Simulation summary

Within DFT (PBE), HfWO5 (#12) (Cm order with 86% unlike pairs) (remark: doubtful) is found to have an electron effective mass of 0.51 m_e. Within rev-vdW-DF2, Nb2S5 (#10) (at 3 GPa) is found to have a density of states within about 0.2 eV of the Fermi level of 0.591 states/eV per atom. ordered AlP0.4As0.6 (#160) was studied in optB88-vdW (remark: doubtful: it includes the strain energy of another functional's geometry), where its formation energy equals -0.64 eV/atom. Within DFT (PBEsol), ordered BaZr0.5Ti0.5O3 (#225) (-0.8% biaxial strain in the (110) plane) is found to have a density of 6.331 g/cm³, a mean distance to the nearest neighbour of 2.158 Å, a shortest distance from O to its first shell of neighbours of 1.960 Å, a longest distance from O to its first shell of neighbours of 2.092 Å and a strain normal to the (110) plane of 0.537 %. Within DFT (PBEsol), a sheet of MgH2O2 is found to have an electron effective mass of 0.72 m_e. Al4P2BiSb (#25) (+2.4% uniaxial strain along [010]) was studied in MACE-MPA-0 (machine-learned potential), where its volume equals 25.7 Å³/atom. beta-CrPO4 was studied in rSCAN (remark: not the ground state), where its largest spin moment on one atom equals 2.859 μB. Measurements on it find an ordered moment of 2.55 μB (for Cr, 5 K, powder neutron diffraction). Ni8CO (#123) (spins ferromagnetic) was studied in DFT (PBEsol), where its magnetic moment equals 0.23 μB/atom. hcp Os (+1.5% biaxial strain in the (0001) plane) was studied in PET-OMat-S (machine-learned potential), where its energy relative to the unstrained cell equals 14.50 meV/atom and its mean in-plane stress, positive in tension equals 10.51 GPa. rock-salt HgTe (Fm-3m) was studied in r2SCAN meta-GGA, where its volume equals 28.2 Å³/atom. When HgTe (F-43m) is measured, the volume is 33.50 Å³/atom (diffraction). Within DFT (PBE), a 2D form of GeSSe is found to have a mean in-plane Young's modulus of the sheet of 71.37 N/m. Within HSE06 hybrid DFT, NbSSe (#186) is found to have a calculated band gap of 0.00 eV. HfRhGe (P-62m) (+1.5% biaxial strain in the (10-10) plane) was studied in r2SCAN meta-GGA, where its lattice constant c equals 3.972 Å, its density equals 11.87 g/cm³, its mean distance to the nearest neighbour equals 2.604 Å, its shortest distance from Hf to its first shell of neighbours equals 2.774 Å, its longest distance from Hf to its first shell of neighbours equals 3.430 Å and its strain normal to the (10-10) plane equals -1.370 %. Measurements on unstrained HfRhGe (P-62m) find a = 6.591, c = 3.882 Å (X-ray powder diffraction). Within DFT (PBEsol), Li4Fe3NiO8 (R-3m) (remark: doubtful) is found to have a magnetic moment of 0.32 μB/atom. Li7NbO6 (#146) (+2% biaxial strain in the (0001) plane) was studied in DFT (PBEsol), where its lattice constant a equals 5.631 Å, its lattice constant c equals 14.33 Å, its density equals 3.006 g/cm³, its mean distance to the nearest neighbour equals 1.945 Å, its shortest distance from Nb to its first shell of neighbours equals 1.982 Å and its longest distance from Nb to its first shell of neighbours equals 2.040 Å. Ta2PdS6 (#12) was studied in DFT-LDA, where its density of states within about 0.2 eV of the Fermi level equals 0.148 states/eV per atom. A 2D form of CdSeMoO6 (+1% biaxial strain in its plane) was studied in HSE06@PBE, where its electron affinity equals 4.62 eV. B2NAs (#187) was studied in rev-vdW-DF2 (remark: without LO-TO splitting), where its highest zone-center phonon equals 1190 cm-1. Within PBE+D3(BJ), Cd2SeSO8 (#38) (+1.6% biaxial strain in the (001) plane) is found to have a hole mass (harmonic mean over directions) of 1.861 m_e, an energy relative to the unstrained cell of 2.800 meV/atom and a mean in-plane stress, positive in tension of 1.948 GPa. Ga3PAsSb (#156) was studied in DFT (PBE), where its density of states within about 0.2 eV of the Fermi level equals 0.029 states/eV per atom. TiTaMo4 (#10) (+1.5% biaxial strain in the (001) plane) was studied in r2SCAN meta-GGA, where its density of states within about 0.2 eV of the Fermi level equals 0.774 states/eV per atom, its energy relative to the unstrained cell equals 6.799 meV/atom and its mean in-plane stress, positive in tension equals 4.776 GPa. Within DFT (PBE), HgBi2 (#191) is found to have a bulk modulus of 42 GPa. Within DFT (PBEsol), L10 PdFe is found to have a density of 10.23 g/cm³, a mean distance to the nearest neighbour of 2.645 Å, a lattice constant a of 2.662 Å, a lattice constant c of 3.716 Å and a mean distance from the Fe site to its 12 nearest neighbours of 2.651 Å. As measured, PdFe (P4/mmm) has a = 2.73, c = 3.73 Å (L1_0, small primitive tetragonal cell). Within DFT (PBEsol), YInAlN3 (#107) (at 10 GPa) is found to have a change in volume of -4.943 %.